Calculated properties

1. Al2PSb [P-4m2, #115], -1.2% strain applied along the [100] axis: GGA-PBE atomic volume 25.0 Å^3/atom
2. AuCuSnBi [P3m1, #156], +2% biaxial strain parallel to (11-20): SevenNet-l3i5 (machine-learned potential) (remark: without LO-TO splitting) top zone-centre optical mode 138 cm^-1
3. MgCdZnO3 [P3m1, #156], -3% biaxial strain parallel to (0001), zero out-of-plane strain: GGA-PBEsol electron effective mass m* 0.22 mₑ
4. TiAgAl2 [P4/mmm, #123]: r²SCAN electronic DOS in a window of about ±0.2 eV centered on the Fermi energy 0.463 states/eV per atom, average Fermi velocity 4.837 10⁵ m/s
5. WVS4, freestanding sheet, biaxial in-plane strain ε = +1.5%: GGA-PBEsol electronic DOS in a window of about ±0.2 eV centered on the Fermi energy 0.481 states/eV per atom, E_strain 5.232 meV per atom, average in-plane stress σ_2D (+ tensile, − compressive) 2.225 N/m
6. InBP2 [R3m]: GGA-PBE electronic DOS in a window of about ±0.2 eV centered on the Fermi energy 0.077 states/eV per atom
7. B1 InN, fixed HfN cell: WC theoretical smallest direct gap 1.900 eV [measured: unstrained InN (P63mc): band gap = 0.7 eV (photoluminescence)]
8. ScSb [Fm-3m], on the lattice of ScBi: GGA-PBE bulk elastic modulus 49 GPa [measured: ScSb (Fm-3m): bulk modulus = 58 GPa (powder, synchrotron X-ray diffraction under pressure)]